Computed values

At the DFT-LDA level, KBrCl$_{2}$ (space group P6$_{3}$/mmc, no. 194) shows a ΔE$_{f}$ of -1.25 eV atom⁻¹.
According to r²SCAN, Rb$_{2}$KInI$_{3}$Br (space group Pm, no. 6) has a volume of 45.1 Å3/atom.
According to PET-OMAD-S+D3(BJ) (machine-learned potential), elemental selenium (space group R-3, no. 148) (remark: doubtful: it relaxed to a cell whose proportions differ from the given one's by over 8%) has an energy relative to the C2/c phase of -79.85 meV atom⁻¹.
At the HSE level, wurtzite-derived Zn$_{2}$PN$_{3}$ (-2% (010) biaxial strain) shows a computed energy gap of 4.33 eV. Experiment gives Zn2PN3 (Cmc21) an optical gap of 3.7 eV (at an unstated temperature, by diffuse reflectance spectroscopy, on a powder).
According to GGA-PBEsol, ordered In$_{0.5}$Al$_{0.5}$N (space group P3m1, no. 156) (+0.75% uniaxial strain parallel to [0001]) has an E$_{strain}$ of 0.530 meV atom⁻¹ and a uniaxial stress (tension positive) of 1.944 GPa.
At the PET-MAD-S 1.6 (machine-learned potential) level, PbSnSSe (space group R-3m, no. 166) shows a ΔE$_{f}$ of -0.55 eV atom⁻¹.
According to GGA-PBEsol, Y$_{4}$CuZn (space group P4/mmm, no. 123) (same cell size and shape as Y$_{4}$AgZn) (remark: without LO-TO splitting) has a highest phonon wavenumber at q = 0 (without LO–TO splitting) of 140 1/cm.
At the r²SCAN level, ordered Mg$_{0.8}$Zn$_{0.2}$O (space group I4/mmm, no. 139) (+2.4% (001) biaxial strain) shows an ε$_{⊥}$ (normal to the (001) plane) of -1.592 %.
According to GGA-PBEsol, Mg$_{2}$CdZn$_{3}$Se$_{6}$ (space group P3m1, no. 156) has a compression modulus of 55 GPa.
At the MACE-MPA-0+D3(BJ) (machine-learned potential) level, ordered In$_{0.25}$Ga$_{0.25}$Al$_{0.5}$P (space group Cm, no. 8) (-1.5% (001) biaxial strain) shows a volume of 21.2 Å3/atom.
According to HSE, ordered Mg$_{0.75}$Hg$_{0.25}$Te (space group P-43m, no. 215) (+3% [001] uniaxial strain, lateral dimensions fixed) (remark: without LO-TO splitting) has a highest phonon wavenumber at q = 0 (without LO–TO splitting) of 260 1/cm.
According to HSE03, In5Ga2AsSb6 (space group R3m) has a computed energy gap of 0.00 eV.
At the GGA-PBEsol level, In$_{3}$PO$_{7}$ (space group R3m, no. 160) (remark: without LO-TO splitting) shows a highest phonon wavenumber at q = 0 (without LO–TO splitting) of 1020 1/cm.
According to PET-OMat-S (machine-learned potential), CsLaSTe (space group R3m, no. 160) has a ΔE$_{f}$ of -1.68 eV atom⁻¹.
According to TASK, Mg$_{2}$Ga$_{2}$Se$_{3}$Te$_{2}$ (space group P-3m1, no. 164) has a computed lowest direct band-gap energy E$_{dir}$ of 2.307 eV.
At the GGA-PBEsol level, NbCoSi (space group F-43m, no. 216) (+4.5% uniaxial strain parallel to [111]) (remark: doubtful) shows an average electronic part of the relative permittivity of 23.16, a mean κ$_{lat}$ (T = 300 K) of 30.06 W/m-K, an in-plane (⊥ c) lattice thermal conductivity at 300 K of 30.85 W/m-K, a c-axis κ$_{lat}$ at 300 K of 28.50 W/m-K, an average κ$_{L}$ at 300 K (isotopically pure) of 30.21 W/m-K and an isotropically averaged refractive index n(λ → ∞) of 4.812.
At the WC level, LaAgO$_{2}$ (space group P6$_{3}$/mmc, no. 194) shows a computed lowest direct band-gap energy E$_{dir}$ of 2.939 eV.
According to optB86b-vdW, NiCuTe (space group F-43m, no. 216) (-1% (001) biaxial strain) has a DOS within ~0.2 eV of E$_{F}$ of 0.523 states/eV per atom, an average Fermi velocity of 5.820 10⁵ m/s, an E$_{strain}$ of 1.070 meV atom⁻¹ and a direction-averaged in-plane stress σ$_{ip}$ (positive for tension) of -0.864 GPa.
According to MACE-MPA-0 (machine-learned potential), Sc$_{2}$GaP (space group Cmcm, no. 63) has a wavenumber of the lowest-lying optical phonon at the Brillouin zone centre (negative if imaginary) of 80.33 1/cm.
According to GGA-PBEsol, LaYAuZn (space group P4mm, no. 99) has a DOS within ~0.2 eV of E$_{F}$ of 0.868 states/eV per atom, an average Fermi velocity of 3.079 10⁵ m/s, a G$_{H}$ of 28.57 GPa, a Young's modulus (Voigt–Reuss–Hill average) of 75.51 GPa, an elastic stiffness constant C$_{11}$ of 98.34 GPa and an elastic stiffness constant C$_{12}$ of 59.51 GPa.
At the r²SCAN level, Ag$_{4}$S$_{3}$O$_{3}$ (space group P1, no. 1) (P = 2.5 GPa) shows a wavenumber of the lowest-lying optical phonon at the Brillouin zone centre (negative if imaginary) of 77.47 1/cm.
At the DFT-LDA level, ScHfV$_{2}$P$_{2}$ (space group I4mm, no. 107) shows a DOS within ~0.2 eV of E$_{F}$ of 0.401 states/eV per atom.
According to HISS, Y2MnCo2 (space group Immm) (remark: doubtful: it relaxed to a cell whose proportions differ from the given one's by over 8%) has a volume of 22.1 Å3/atom.
According to HSE, NaRa$_{2}$O$_{6}$Br (space group Fm-3m, no. 225) (-1% (001) biaxial strain) (remark: without LO-TO splitting) has a highest phonon wavenumber at q = 0 (without LO–TO splitting) of 675 1/cm.
At the GGA-PBEsol level, Gd$_{3}$KNa$_{2}$S$_{6}$ (space group C2/m, no. 12) shows a ΔE$_{f}$ of -1.89 eV atom⁻¹.
At the PET-OMAD-S (machine-learned potential) level, TiPdAu (space group I4mm, no. 107) (ε$_{biax}$ = -1.5% in the (110) plane, all other strains zero) shows an E$_{strain}$ of 9.748 meV atom⁻¹ and a direction-averaged in-plane stress σ$_{ip}$ (positive for tension) of -7.011 GPa.
According to DSH, Hf$_{2}$N$_{2}$Se (space group P6$_{3}$/mmc, no. 194) (ε$_{biax}$ = +1.5% in the (0001) plane, all other strains zero) has a computed lowest direct band-gap energy E$_{dir}$ of 2.854 eV.
According to MACE-MPA-0 (machine-learned potential), Pt5Cu4 (space group I4/mmm) has an elastic stiffness constant C$_{44}$ of 82.47 GPa, a Poisson's ratio ν$_{H}$ in the Hill approximation of 0.357, a longitudinal wave velocity of the polycrystalline aggregate of 4.138 km s⁻¹, a v$_{t}$ (polycrystal) of 1.949 km s⁻¹ and a Debye temperature Θ$_{D}$ from the average sound velocity of 270.0 K.
According to HISS, Mn$_{2}$Sn (space group I4/mmm, no. 139) has a net spin moment of 2.73 μB per atom. Experiment gives Mn2Sn (P63/mmc) a saturation moment per atom of 0.9 μB.
According to GGA-PBEsol, fluorite-type cobalt disilicide (space group Fm-3m, no. 225) (-1% (111) biaxial strain) has a ρλ figure of merit for basal-plane transport of 9.081 10⁻¹⁶ Ω m², a ρ$_{0λ}$ along c of 9.337 10⁻¹⁶ Ω m², an E$_{strain}$ of 2.783 meV atom⁻¹ and a direction-averaged in-plane stress σ$_{ip}$ (positive for tension) of -3.538 GPa.
At the GGA-PBEsol level, ordered In$_{0.6}$Ga$_{0.4}$P$_{0.6}$Sb$_{0.4}$ (space group R3m, no. 160) (+3% [1-100] uniaxial strain, lateral dimensions fixed) shows a wavenumber of the lowest-lying optical phonon at the Brillouin zone centre (negative if imaginary) of 26.40 1/cm.
According to HSE, orthorhombic LaInO3 (space group Pnma) (-2.25% uniaxial strain along [100], other dimensions held) has a computed energy gap of 4.51 eV.